formula, symmetry, case, experiment, theory, remark, result
monoclinic MoNb2ZrS8, #8, -, -, r2SCAN+D3(BJ), -, DOS near E_F (about ±0.4 eV) 0.514 states/eV per atom
hexagonal ordered Cu5Al0.5In0.5, #189, "SL with (m, n) = (1, 1)", -, MACE-MPA-0 (machine-learned potential), -, c44 38.72 GPa; ν_VRH 0.356; longitudinal sound speed in the polycrystalline material 4.592 km/s; polycrystalline shear wave velocity 2.174 km/s; Debye temperature from elastic wave velocities 310.2 K
monoclinic Mn2WCrO8, #12, "SL with (m, n) = (2, 2)", -, PBEsol+DMFT, -, largest screened d-shell local moment in the paramagnetic phase 4.800 Bohr magnetons; largest instantaneous d-shell magnetic moment 4.821 Bohr magnetons
orthorhombic Al3Zr2, #43, -, "formation enthalpy = -298 kJ/mol (orthorhombic Al3Zr2 type (oF40), 298 K, solution calorimetry in liquid Al)", DFT-PBEsol, -, formation energy per atom -0.53 eV atom⁻¹
cubic Al3FeLa, #221, -, -, MACE-MPA-0 (machine-learned potential), -, atomic volume 18.9 A^3/atom
orthorhombic ordered MgSe0.5S0.5, #26, "SL with (m, n) = (1, 1)", -, TASK, -, computed energy band gap 5.49 eV
Zr2Ti2Mn3Rh, P4/mmm, 4 + 4 superlattice, -, DFT-PBEsol, doubtful: it relaxed to a cell whose proportions differ from the given one's by over 8%, atomic volume 14.5 A^3/atom
MnPtNi6, P4/mmm, 2 + 2 superlattice, -, PBEsol+DMFT, -, largest screened d-shell local moment in the paramagnetic phase 3.426 Bohr magnetons; largest instantaneous d-shell magnetic moment 3.609 Bohr magnetons
orthorhombic Au5Ag5Pt2, #47, "SL with (m, n) = (1, 1)", -, PET-MAD-S 1.6 (machine-learned potential), -, atomic volume 17.2 A^3/atom
HfTiWAl2Ga, P2/m, 2 + 2 superlattice, -, rMS-RPBEl, -, DOS near E_F (about ±0.4 eV) 0.633 states/eV per atom
monoclinic ordered Hf0.5Ti0.5Ag, #11, "SL with (m, n) = (2, 2)", -, PBEsol+DMFT, -, largest screened d-shell local moment in the paramagnetic phase 0.081 Bohr magnetons; largest instantaneous d-shell magnetic moment 1.655 Bohr magnetons; quasiparticle mass enhancement 1/Z 1.073
cubic ZnIrTiMg, #216, -, -, DFT-HSE06, -, DOS near E_F (about ±0.4 eV) 0.530 states/eV per atom
monoclinic TlLiBr2Cl2, #8, "SL with (m, n) = (1, 1)", -, r2SCAN+D3(BJ), -, B_0 18 GPa
Cu2SiGeAs2Te2, R3m, 2 + 2 superlattice, -, DFT-r2SCAN, -, atomic volume 24.0 A^3/atom
orthorhombic ordered Nb2Co2In0.5Ga0.5, #26, "SL with (m, n) = (2, 2)", -, DFT-r2SCAN, -, formation energy per atom -0.13 eV atom⁻¹
NbPtSe3Te, P3m1, -, -, HISS, -, DOS near E_F (about ±0.4 eV) 0.280 states/eV per atom
FeIr3, Pm-3m, -, -, DFT-PBEsol, not the ground state; doubtful, computed energy band gap 0.00 eV
orthorhombic WTaAs2, #26, "SL with (m, n) = (1, 1)", -, DFT (LDA), -, computed energy band gap 0.00 eV
tetragonal AlMo2Nb, #123, -, -, DFT-PBEsol, -, B_0 208 GPa
orthorhombic RuNb5SiGe, #25, "SL with (m, n) = (1, 1)", -, MACE-MPA-0 (machine-learned potential), -, B_0 203 GPa
orthorhombic palladium monogermanide, -, -, -, r2SCAN+SOC, -, formation energy per atom -0.42 eV atom⁻¹
monoclinic LaBrClI, #6, "SL with (m, n) = (1, 1)", -, SCAN+rVV10, -, direction-averaged hole mass m_h (harmonic mean) 1.274 m0
MoWB4, R-3m, 2 + 2 superlattice, -, DFT-PBEsol, -, atomic volume 9.0 A^3/atom
orthorhombic ordered Hf0.5Zr0.5Ge, #26, "SL with (m, n) = (2, 2)", -, optB88-vdW, -, computed energy band gap 0.00 eV